DFT results

According to SevenNet-0 (machine-learned potential), YSc3C2Se2 in P3m1 has a cell volume per atom of 17.3 Å3/atom.

At the PET-OMAD-S (machine-learned potential) level, Ag2In2SeTe3 in C2, #5 shows a cell volume per atom of 31.6 Å3/atom.

According to MACE-MPA-0 (machine-learned potential), ZrNbRuN3 in P6322, #182 has a cell volume per atom of 11.0 Å3/atom.

At the PET-OMat-S (machine-learned potential) level, rock-salt ZnO in Fm-3m (+1% uniaxial strain along [001]) shows a cell volume per atom of 10.2 Å3/atom. In the lab, unstrained ZnO (P63mc) shows a volume of 11.90 Å³/atom (293 K, diffraction).

At the HSE06 hybrid DFT level, LiNiO2 in P21/c, #14 shows a cell volume per atom of 8.3 Å3/atom.

At the BEEF-vdW level, YZnNiGe2 in F222, #22 shows a cell volume per atom of 17.3 Å3/atom.

At the r2SCAN+D3(BJ) level, ZnAs2Te in R3m, #160 shows a cell volume per atom of 24.8 Å3/atom.

According to optB88-vdW, Pd5AuIn2 in I4/mmm, #139 has a cell volume per atom of 16.8 Å3/atom.

At the SevenNet-0 (machine-learned potential) level, MnFe2Hf3Sb6 in P-31m (remark: doubtful: it relaxed to a cell whose proportions differ from the given one's by over 8%) shows a cell volume per atom of 21.3 Å3/atom.

According to WC, Na3As-type Na3Sb (at 2 GPa) has a cell volume per atom of 26.8 Å3/atom. As measured, Na3Sb (P63/mmc) at ambient pressure has a volume of 29.48 Å³/atom (diffraction).

According to DFT-LDA, Mg2Li in C2/c, #15 has a cell volume per atom of 20.2 Å3/atom.

At the PBEsol+D3(BJ) level, CsRbCu2BrCl3 in Cm, #8 shows a cell volume per atom of 25.3 Å3/atom.

According to r2SCAN meta-GGA, Cs2MgH4 in I4/mmm, #139 (-1.6% [100] uniaxial strain) has a cell volume per atom of 19.4 Å3/atom. Experiment gives unstrained Cs2MgH4 (Pnma) a volume of 23.59 Å³/atom (diffraction).

At the MACE-MPA-0 (machine-learned potential) level, CoNiCu2 in I-4m2, #119 shows a cell volume per atom of 11.4 Å3/atom.

At the DFT-LDA level, PtAl3 in Cmcm, #63 shows a cell volume per atom of 14.7 Å3/atom.

According to r2SCAN meta-GGA, SrCa2O3 in P-3m1, #164 (at 6 GPa) has a cell volume per atom of 14.1 Å3/atom.

According to vdW-DF3-opt2, PbP in C2/m, #12 has a cell volume per atom of 25.7 Å3/atom.

At the r2SCAN meta-GGA level, Mg4SiGeO8 in P3m1, #156 shows a cell volume per atom of 10.7 Å3/atom.

According to MS0, BAl2P3 in Immm has a cell volume per atom of 14.1 Å3/atom.

At the r2SCAN+D3(BJ)-ATM level, Au2InSn in R3m, #160 shows a cell volume per atom of 22.8 Å3/atom.

According to r2SCAN meta-GGA, Li2Ta2SeS3 in P3m1, #156 has a cell volume per atom of 16.2 Å3/atom.

At the HISS level, RhGa2 in I4/mcm, #140 (remark: doubtful) shows a cell volume per atom of 16.6 Å3/atom.

According to PET-OMat-S (machine-learned potential), Ga2Sc2AlN5 in R3m, #160 has a cell volume per atom of 10.2 Å3/atom.

According to PBEsol+D3, Cd3ZnTe3S in Pmm2, #25 (+2% [001] uniaxial strain) has a cell volume per atom of 28.5 Å3/atom.

At the MACE-MPA-0 (machine-learned potential) level, IrRh in P-6m2, #187 shows a cell volume per atom of 14.2 Å3/atom.

According to PET-OMAD-S (machine-learned potential), MgCdSe2 in Pmc21, #26 has a cell volume per atom of 27.2 Å3/atom.

According to optPBE-vdW, GaAl2BP4 in P3m1, #156 ((0001) biaxial strain, ε = +0.5%) has a cell volume per atom of 18.9 Å3/atom.

At the r2SCAN meta-GGA level, ZrPd2Al in Immm, #71 shows a cell volume per atom of 16.6 Å3/atom.

At the r2SCAN meta-GGA level, GaAlSTe2 in Cc shows a cell volume per atom of 29.4 Å3/atom.

At the r2SCAN+SOC level, LiAg3HfSe4 in P-43m shows a cell volume per atom of 26.3 Å3/atom.

According to r2SCAN meta-GGA, Sc2ZrGaC in P4/mmm, #123 has a cell volume per atom of 17.8 Å3/atom.

According to r2SCAN+D4, CaBr2 in R-3m, #166 has a cell volume per atom of 32.8 Å3/atom. Experiment gives CaBr2 (Pnnm) a volume of 32.74 Å³/atom (diffraction).